First-principles data

Task: estimate the r2SCAN result for the Ni-Fe compound Ni3Fe (Fm-3m).
Answer: atomic volume 11 Å³/atom
In the lab, Ni3Fe (Pm-3m) shows a volume of 11.14 Å³/atom (diffraction).